Simulation summary

TiMoN<sub>2</sub> (#166) / DFT (PBEsol) / V/N 9.6 Å^3/atom
Na2O (Pnma) / DFT (PBEsol) / V/N 13.2 Å^3/atom; vs observed: Na2O (Fm-3m): volume 14.25 Å³/atom (diffraction)
HgMg<sub>2</sub>S<sub>2</sub>Te (#156), uniaxially strained by +0.5% along [0001] / DFT (PBEsol) / V/N 26.6 Å^3/atom
Sc<sub>3</sub>Ir<sub>2</sub>Ag<sub>3</sub> (#189) / r2SCAN meta-GGA / V/N 18.4 Å^3/atom
C<sub>13</sub>H<sub>16</sub>Ru (#2), 6 GPa / HSE06+D3(BJ) (remark: doubtful: the cell isn't fully relaxed) / V/N 6.7 Å^3/atom; vs observed: C13H16Ru (P-1) at ambient pressure: volume 8.54 Å³/atom (100 K, diffraction)
Ti4FeRh (P4/mmm) / DFT (PBEsol) / V/N 14.2 Å^3/atom
YCo2NiGa4 (R-3m), -0.5% uniaxial strain along [0001] / HSE06 hybrid DFT / V/N 14.8 Å^3/atom
PdAg<sub>2</sub>Se (#63), (001) in-plane biaxial strain of -2.25% / r2SCAN meta-GGA / V/N 18.4 Å^3/atom